First-principles data

Compound	Symmetry	Case	Theory	Atomic volume [Å³ per atom]	expt.
ZrCl4	P2/c	-4.5% uniaxial strain along [010]	MACE-MPA-0+D3(BJ) (machine-learned potential)	27.7	unstrained ZrCl4 (P2/c): volume = 27.82 Å³/atom (diffraction)
NbWMoSi6	Fmm2	-1.2% biaxial strain in the (001) plane	r²SCAN	13.5	-
LaCl	R$\bar{3}$m, rhombohedral	-	LDA	30.2	-
WTi	Pm$\bar{3}$m, cubic	under biaxial strain of +1% in the (001) plane	EAM (force field)	16.7	-